Crystal, Space group, Case, Functional, Remark, Result, experiment
LaBrI₂, -, "selenium-for-bromine substitution in a sheet, substitution level 1/8", DFT-HSE06, -, valence band maximum below the vacuum level 6.88 eV, -
hexagonal SiO₂ (silicon dioxide), P6₃22, "lithium-for-silicon substitution, substitution level 1/12", DFT-HSE06, -, energy of substitution 11.31 eV, -
cubic Rh₃Cr, Pm3̄m, "(111) surface, 6.5-Å-thick slab", DFT-PBEsol, -, electronic DOS in a window of about ±0.2 eV centered on the Fermi energy 1.337 states/eV per atom; spin polarisation near the Fermi level 13.19 %; highest spin magnetic moment among all atomic sites 2.446 μ_B, -
rhombohedral Sn₄NiPd₂, R3̄m, "(101̄1) surface, 10.8-Å-thick slab", DFT-HSE06, doubtful: it includes the strain energy of another functional's geometry, surface energy σ 0.82 J/m², -
monoclinic In₆N₂P₃As, Cm, "silicon-for-arsenic substitution, substitution level 1/4", HISS, -, highest spin magnetic moment among all atomic sites 0.233 μ_B, -
tetragonal ThBa₂S₆, P4₂/nmc, -, r2SCAN+SOC, -, computed energy band gap 1.61 eV, band gap = 2.46 eV (optical measurement)
cubic GaNbF₆, Fm3̄m, "(001) surface, 4.5-Å-thick slab", DFT-HSE06, -, computed energy band gap 5.13 eV, -
rhombohedral Ga₄Pt₂RhBa, R3̄m, "(101̄0) surface, 3.7-Å-thick slab", DFT-HSE06, doubtful, electronic DOS in a window of about ±0.2 eV centered on the Fermi energy 0.450 states/eV per atom, -
cubic InAgAuCa, F4̄3m, "(110) surface, 7.3-Å-thick slab", r2SCAN+rVV10, doubtful, workfunction 3.62 eV, -
tetragonal In₃CuSr, I4mm, "barium-for-strontium substitution, substitution level 1/5", DFT-HSE06, -, electronic DOS in a window of about ±0.4 eV centered on the Fermi energy 0.356 states/eV per atom, -
tetragonal GaAu₃Mg₄, P4/mmm, -, PET-OMat-S (machine-learned potential), -, "elastic constant C44 44.64 GPa; ν_VRH 0.336; speed of sound (longitudinal, polycrystalline) 3.484 km/s; S-wave velocity of the polycrystalline material 1.731 km/s; ΘD (elastic) 219.9 K", -
hexagonal RhLaP, P6₃/mmc, -, DFT-PBEsol, -, electronic DOS in a window of about ±0.4 eV centered on the Fermi energy 0.770 states/eV per atom, -
trigonal AlAg₂Y₃, P3̄m1, "(101̄0) surface, 8.7-Å-thick slab", rev-vdW-DF2, -, electronic DOS in a window of about ±0.2 eV centered on the Fermi energy 0.905 states/eV per atom, -
orthorhombic RuTiBa₂O₆, Cmmm, -, DFT-HSE06, -, electronic DOS in a window of about ±0.4 eV centered on the Fermi energy 0.095 states/eV per atom; spin polarisation near the Fermi level -98.14 %; highest spin magnetic moment among all atomic sites 1.125 μ_B, -
cubic Fe₄MnSc, F4̄3m, "neutral vacancy on the manganese sublattice, supercell of 24 atoms", DFT-HSE06, -, electronic DOS in a window of about ±0.4 eV centered on the Fermi energy 0.539 states/eV per atom; spin polarisation near the Fermi level -58.00 %; total spin moment per cell 50.84 μ_B; highest spin magnetic moment among all atomic sites 3.962 μ_B, -
tetragonal Pd₃Te, I4̄, "(110) surface, 14.4-Å-thick slab", DFT-PBEsol, -, computed energy band gap 0.00 eV, "bulk Pd3Te (phase not stated): band gap = 0 eV (a metal, no gap)"
monoclinic AgPd₄O₈, C2/m, "(110) surface, 10.4-Å-thick slab", HSE12s, -, computed energy band gap 0.00 eV, -
orthorhombic ruthenium diboride, -, -, r2SCAN+SOC, -, electronic DOS in a window of about ±0.4 eV centered on the Fermi energy 0.228 states/eV per atom, -
monoclinic BiO₂ (bismuth tetroxide), C2/c, "(110) surface, 5.9-Å-thick slab", DFT-PBEsol, -, surface energy σ 0.97 J/m², -
orthorhombic CuYSrSeTe₂, Cmcm, "bismuth-for-tellurium substitution, substitution level 1/12", DFT-r2SCAN, -, length of lattice vector a 4.265 Å; b lattice parameter 14.41 Å; unit-cell edge length c 10.83 Å; average nearest-neighbor distance at the doped site 2.684 Å; change in average atomic volume -0.025 %, -
hexagonal Sn₃BaO₄, P6̄2c, -, vdW-DF-C09, doubtful: it includes the strain energy of another functional's geometry, formation energy per atom -1.88 eV/atom, -
GeSe2, I-42d, "Sc substituting for Ge, 1 in 10", DFT (LDA), doubtful: it includes the strain energy of another functional's geometry, energy of substitution -1.60 eV, -
hexagonal AlTi₂, P6₃/mmc, "(101̄0) surface, 11.7-Å-thick slab", DFT-HSE06, -, electronic DOS in a window of about ±0.2 eV centered on the Fermi energy 0.641 states/eV per atom, -
cubic Mn₂TaSi, Fm3̄m, -, HISS, -, magnetization M 0.25 μB per atom, -